Calculated properties

We ran r²SCAN on MgHgZn$_2$Te$_2$Se$_2$ (C2) and found that its volume is 28.2 Å³/atom.
We ran r²SCAN on MnFeAl (P4/nmm) (remark: doubtful) and found that its volume is 13.3 Å³/atom.
We ran r²SCAN on Sr$_4$Ag$_2$Cu$_2$Bi$_3$As (Imm2) and found that its volume is 27.9 Å³/atom.
When LiCuAlGaSe4 (I-4) is calculated with PBEsol+U, the volume is 22.0 Å³/atom.
We ran PET-OMAD-S (machine-learned potential) on LiAuH2 (R-3m) and found that its volume is 10.0 Å³/atom.
When Zn$_2$STe (R3m) is calculated with WC, the volume is 24.1 Å³/atom.
When V$_{12}$Cr$_2$FeRu (I4/mmm) is calculated with GGA-PBEsol, the volume is 12.4 Å³/atom.
We ran PET-OMat-S (machine-learned potential) on LaYCoIn (Cmc2$_1$) and found that its volume is 25.7 Å³/atom.
When Ni$_5$In$_2$Sn (Cmmm) is calculated with GGA-PBEsol, the volume is 13.8 Å³/atom.
We ran PET-OMat-S (machine-learned potential) on Ga$_2$SiSe (I-42d) and found that its volume is 24.0 Å³/atom.
We ran HSE on Cd$_2$HgS$_2$Se (Imm2) and found that its volume is 26.8 Å³/atom.
When Ca3Ni7Si2 (R-3m) is calculated with GGA-PBEsol, the volume is 14.3 Å³/atom.
When MnWIr$_6$ (P-6m2) is calculated with r²SCAN (remark: not the ground state), the volume is 14.2 Å³/atom.
We ran HSE on Rb$_2$VF$_2$Br$_4$ (I4/mmm) and found that its volume is 31.0 Å³/atom.
We ran SevenNet-l3i5 (machine-learned potential) on CrFe$_2$Al (P4/mmm) and found that its volume is 11.4 Å³/atom.
We ran GGA-PBEsol on ZnTaNO$_2$ (I4/mcm) and found that its volume is 11.3 Å³/atom.
When BeZnS$_2$ (I-42d) is calculated with GGA-PBEsol, the volume is 16.5 Å³/atom.
We ran HSE12s on NiCo3Al2 (P4/mmm) (remark: doubtful: the cell isn't fully relaxed) and found that its volume is 13.2 Å³/atom.
We ran GGA-PBEsol on Y3As2PO12 (C222) and found that its volume is 22.0 Å³/atom.
When Cd$_4$S$_3$Te (R3m) is calculated with MACE-MPA-0 (machine-learned potential), the volume is 28.7 Å³/atom.
We ran GGA-PBEsol on Sc$_2$Ni$_2$Zn (Immm) and found that its volume is 15.3 Å³/atom.
We ran GGA-PBEsol on Zr$_8$SeS$_3$ (Imm2) and found that its volume is 20.1 Å³/atom.
When Zr$_2$TiCo$_6$P$_6$ (Fmmm) is calculated with SevenNet-0 (machine-learned potential), the volume is 12.8 Å³/atom.
We ran GGA-PBEsol on theta-TaN and found that its volume is 10.6 Å³/atom. Experiment gives TaN (P-6m2) a volume of 10.78 Å³/atom (diffraction).
We ran MACE-MPA-0 (machine-learned potential) on Ba$_2$SiSe$_3$S$_2$ (Cm) and found that its volume is 30.3 Å³/atom.
When ScNi$_2$P$_2$ (I4/mmm) is calculated with PET-OMat-S (machine-learned potential), the volume is 13.1 Å³/atom.
We ran MACE-MPA-0 (machine-learned potential) on ScInLa$_2$Se$_6$ (Pm) and found that its volume is 28.5 Å³/atom.
When Y$_3$Al (Pm-3m) is calculated with r²SCAN, the volume is 27.4 Å³/atom.
When Ru2Ge (Pnma) is calculated with PET-OMat-S (machine-learned potential), the volume is 14.0 Å³/atom.
We ran GGA-PBEsol on SrAg$_2$S$_2$ (P-3m1) and found that its volume is 21.3 Å³/atom.
We ran r²SCAN on hedyphane (Ca$_2$Pb$_3$As$_3$O$_{12}$Cl) and found that its volume is 15.3 Å³/atom. In the lab, it shows a volume of 15.23 Å³/atom (diffraction).
When Rh2PdSn (I4/mmm) is calculated with GGA-PBEsol, the volume is 15.2 Å³/atom.